Calculated properties

When Zn2GaPN4 (I-4) is calculated with HSE06, the calculated band gap is 3.86 eV. When beta-MgAgSb (P4/nmm) is calculated with r²SCAN, the calculated band gap is 0.00 eV. As measured, MgAgSb (I-4c2) has a band gap of 0.16 eV (estimate from experiment). We ran HSE06 on Tm4N3S (R-3m) and found that its density is 10.33 g/cm³ and its energy above competing phases is 2 meV/atom. When the Ag_i defect in Ba6La2Fe4O15 (Cc) is calculated with r²SCAN+U, the binding energy of one added Ag atom is -3.02 eV, the volume that one added Ag atom takes up is 24.7 Å³ and the change of the cell's net moment with one Ag atom added is 1 μB. When the (0001) surface of Y2Se3 (R-3m) is calculated with r²SCAN+D4, the ionization energy is 6.91 eV. We ran PBEsol, at the ground state's structure on Y2Si3O3N4 (P21) and found that its estimated depth of Ce³⁺'s 5d level below the conduction band is 0.59 eV. When the (21-31) facet of YNiZn (P-62m) (NM calculation) is calculated with r²SCAN, the surface energy is 1.38 J/m². We ran r²SCAN on LiNi4O5 (I4/m) and found that its density is 6.13 g/cm³, its energy above competing phases is 29 meV/atom, its cohesive energy is 4.74 eV/atom and its states at Fermi level is 0.29 per eV per atom.